Simulation summary

Crystal, Space group, Case, Functional, Remark, Result, experimental value
Y2InGaO6, "P-6m2, No. 187", using the Sc2InGaO6 cell parameters, DFT (PBEsol), -, me* 0.41 m_e, -
CaMgTe2Se8, "I-4, No. 82", pressurized to 4 GPa, DFT (PBEsol), -, volume per atom 24 Å^3/atom, -
3R β-CuCNS, -, -, DFT (PBEsol), without LO-TO splitting, maximum zone-center phonon frequency (no LO-TO splitting) 2191 cm⁻¹, "highest zone-centre phonon 2173 cm⁻¹ (3-layer polytype, powder, Raman)"
SrAl2HfO6, P4/mmm, -, HSE06@PBE, -, theoretical energy gap 3.9 eV, -